HfGeSi₂O₈ in #119 by PBEsol -> hole mass (harmonic mean over directions) 1.930 m_e
AlB2-type HfB₂, uniaxially strained by -0.8% along [0001] by PBEsol -> density of states within about 0.2 eV of the Fermi level 0.101 states/eV per atom, energy relative to the unstrained cell 0.898 meV/atom, uniaxial stress, positive in tension -3.496 GPa
ReMo₂WS₈ in #156, -1% (0001) biaxial strain by PBE+D3(BJ) -> density of states within about 0.4 eV of the Fermi level 0.246 states/eV per atom, largest spin moment on one atom 0.000 μB, energy relative to the unstrained cell 2.275 meV/atom, mean in-plane stress, positive in tension -2.115 GPa
Ti₃Ge₂Si in #194 by PET-OMAD-S (machine-learned potential) -> bulk modulus 115 GPa
L11 CoPt in R-3m, spins ferromagnetic by PBEsol -> volume 13.1 Å³/atom [experimental value: CoPt (P4/mmm): volume = 13.34 Å³/atom (diffraction)]
WCuAl10 in R-3 by PET-OMat-S (machine-learned potential) -> bulk modulus 103 GPa
GaCuSTe in #160, uniaxially strained by +1% along [0001] by PET-MAD-S 1.6 (machine-learned potential) -> lowest optical phonon at the zone centre (negative if imaginary) 54.91 cm⁻¹
Fe₆LuGe₃Si₃ in #187, spin polarization neglected by PBEsol (remark: doubtful) -> density of states within about 0.4 eV of the Fermi level 1.264 states/eV per atom
GaPb in #166 by PBE -> formation energy 0.08 eV/atom
ordered NiGe₀.₅Si₀.₅ in #31, uniaxially strained by -1.5% along [100] by PBE -> longest distance from Si to its first shell of neighbours 2.438 Å, mean transverse strain 0.683 %
ordered In₀.₅Ga₀.₅Te in #23, +1.2% (001) biaxial strain by PBEsol -> lattice constant a 6.911 Å, lattice constant b 8.204 Å, lattice constant c 8.076 Å, density 6.379 g/cm³, mean distance to the nearest neighbour 2.869 Å, shortest distance from In to its first shell of neighbours 2.816 Å
ordered Hf₀.₇₅Ti₀.₂₅O₂ in #121 by revTPSS -> theoretical smallest direct gap 3.703 eV
FeAsS in #14, -2.25% biaxial strain parallel to (001), zero out-of-plane strain by PBEsol -> electron effective mass 2.29 m_e
ordered HfGe₀.₅Si₀.₅O₄ in #82 by AM05 (remark: doubtful: it includes the strain energy of another functional's geometry) -> formation energy -2.99 eV/atom
Al₂Ni₇Ge₂ in #187, -1.5% (0001) biaxial strain by PBEsol -> density of states within about 0.4 eV of the Fermi level 0.494 states/eV per atom, energy relative to the unstrained cell 7.689 meV/atom, mean in-plane stress, positive in tension -7.032 GPa
ZnSiCS in #156 by PBEsol -> formation energy -0.19 eV/atom